Computed values

HfPtS4 (No. 10)
functional: PBE+D3(BJ)
atomic volume: 19.8 Å3/atom

C4Ta5Ti3 (No. 156), -1% strain applied along the [0001] axis
functional: DFT (PBEsol)
atomic volume: 13.0 Å3/atom

AlGaN2 (No. 156), +2% strain applied along the [1-100] axis
functional: PBEsol+D3
calculated minimum direct energy gap: 2.508 eV

zirconium disulfide, two-dimensional (2D) nanosheet, isotropic in-plane strain of -1%
functional: DFT (PBE)
energy relative to the unstrained structure: 2.263 meV per atom
mean in-plane stress (σxx + σyy)/2 (negative in compression): -0.934 N/m

GaInO3 (No. 161), +1.6% (0001) biaxial strain
functional: revPBE
energy relative to the unstrained structure: 6.266 meV per atom
direction-averaged in-plane stress σip (positive for tension): 5.114 GPa

F3Li2Na (No. 11)
functional: LDA (VWN)
remark: doubtful: it includes the strain energy of another functional's geometry
energy relative to the ordered P2/m structure: -20.76 meV per atom

Pb2SSe (No. 166), +4.5% strain applied along the [0001] axis
functional: mBJ
calculated minimum direct energy gap: 1.092 eV
experimental value: unstrained PbS0.5Se0.5 (alloy, Fm-3m): band gap 0.33 eV (300 K)

Mg5O6Sn (No. 8)
functional: SevenNet-0 (machine-learned potential)
atomic volume: 13.4 Å3/atom

stannite-type CZTS
functional: LDA+U
calculated band gap: 0.57 eV

F4HgMg (No. 65), ε_biax = +1.6% in the (100) plane, all other strains zero
functional: DFT (PBE)
remark: without LO-TO splitting
highest phonon wavenumber at q = 0 (without LO–TO splitting): 434 cm^-1

zinc-blende niobium nitride
functional: PW91
N(E) within ~0.2 eV of EF: 0.728 states/eV per atom
⟨vF⟩: 3.526 10⁵ m/s

Co10Fe2Mn2NiPd (No. 139), -2% (001) biaxial strain
functional: DFT (PBEsol)
magnetic moment: 1.27 Bohr magnetons per atom

B3Ga2N6Sc (No. 156)
functional: DFT (PBE)
mass density: 4.532 g/cc
average nearest-neighbor distance ⟨dNN⟩: 1.704 angstrom
lattice parameter a: 2.931 angstrom
cell length c: 14.81 angstrom
⟨d⟩ from the Sc site to its 4 NNs: 1.997 angstrom

N6Nb4RuV (No. 156)
functional: PET-OMat-S (machine-learned potential)
E_f: -0.69 eV per atom

BNO2 (No. 25)
functional: DFT (PBEsol)
remark: doubtful
cell length c: 5.769 angstrom

AuAsP2O7 (C2)
functional: DFT (PBEsol)
effective mass of electrons: 1.48 mₑ

NbO6RuSr2 (No. 87), -1.6% (001) biaxial strain
functional: DFT (PBE)
N(E) within ~0.2 eV of EF: 0.309 states/eV per atom
spin polarisation in the vicinity of the Fermi level: -84.43 %
largest local spin magnetic moment μ_spin: 0.794 μB

CsCl-type HgMn
functional: DFT (PBEsol)
remark: not the ground state
atomic volume: 17.1 Å3/atom
experimental value: volume 18.38 Å³/atom (diffraction)

LuO6ScTi2 (No. 164), +2.4% (10-10) biaxial strain
functional: vdW-DF-C09
N(E) within ~0.2 eV of EF: 0.474 states/eV per atom
spin polarisation in the vicinity of the Fermi level: 48.82 %
largest local spin magnetic moment μ_spin: 0.370 μB

sodium peroxide (No. 189), -1.6% (11-20) biaxial strain
functional: PBE0@PBE
calculated minimum direct energy gap: 5.105 eV

AlBIn2N4 (No. 8)
functional: DFT (PBEsol)
E_f: -0.31 eV per atom

C3Ge7 (No. 44)
functional: DFT (PBEsol)
atomic volume: 15.8 Å3/atom

NbSi (No. 65)
functional: DFT (PBEsol)
atomic volume: 15.5 Å3/atom

cubic zirconia (No. 225)
functional: GW (G₀W₀@PBE)
calculated band gap: 4.67 eV
experimental value: band gap 5.8 eV (cubic fluorite, indirect)